Simulation summary

In the lab, As2O3 (claudetite, P21/c) shows a size of the birefringence of 0.14 (greatest minus least index). In the lab, As2O3 (phase not stated) shows a refractive index of 1.755 (at 589 nm, cation coordination 3, mean if anisotropic). We ran r2SCAN+rVV10 with independent particles and HSE06's gap, at long wavelengths on As2O3 in #43 (gap: HSE06, wavelength: 589, thickness: 500) and found that its zero-frequency IPA refractive index n(0) is 1.94 and its zero-frequency birefringence at the independent-particle level is 0.087.
Measurements on Ba2BiLaO6 (C2/m) find a band gap of 1.6 eV (optical absorption). When Ba2BiLaO6 in #225 is calculated with PBEsol, the calculated smallest valence-to-conduction band separation at the same k-point is 2.53 eV.
When Ag3PS4 in #146 is calculated with r2SCANh, the total magnetic moment per atom is 0.0 μB per atom.
When LaLuO4Sr in #26 is calculated with r2SCAN+rVV10, the V/N is 15 A^3/atom.
We ran PBE on Al2Sc5Y in #38 and found that its largest atomic magnetic moment is 0.16 Bohr magnetons, its saturation magnetization is 0.08 T, its absolute spin polarisation at the Fermi level is 18 % and its energetic preference for ferromagnetism over the lowest-lying alternative ordering is 1 meV per magnetic atom.
We ran r2SCAN on AgAs2O6 in #12 and found that its heat of formation is -1.0 eV/atom.
When FeMnN2 in #115 is calculated with r2SCAN, the V/N is 11 A^3/atom.
Measurements on AgBr (Fm-3m) find a formation enthalpy of -100 kJ/mol (at 298 K, from a thermochemical table). We ran HSE06 on AgBr in #164 and found that its heat of formation is -0.4 eV/atom.
When TaCrB3 in Cmcm (no spin) is calculated with PBE, the heat of formation is -0.6 eV/atom.
We ran r2SCAN+rVV10 on RbInSn2Se6 in P63/mcm and found that its V/N is 32 A^3/atom.
When GeO5Pb3 in #4 is calculated with PBE, the heat of formation is -1.3 eV/atom.
We ran r2SCAN on InNi2Ta2 in #127 and found that its total magnetic moment per atom is 0.0 μB per atom.
When AsCrO4 in #109 is calculated with HSE06, the calculated band gap is 2.2 eV.
When Al3AsRe6 in #129 is calculated with r2SCAN, the calculated band gap is 0.0 eV.
When Al2CsF6 in #166 is calculated with r2SCAN, the density is 3.66 g/cm³, the decomposition energy (negative if stable) is 158 meV atom⁻¹ and the E_coh is 4.88 eV/atom.
When Mo2NaO4 in #12 is calculated with r2SCAN, the density is 5.61 g/cm³, the decomposition energy (negative if stable) is -14 meV atom⁻¹, the E_coh is 5.43 eV/atom and the density of states at the Fermi level is 0.08 per eV per atom.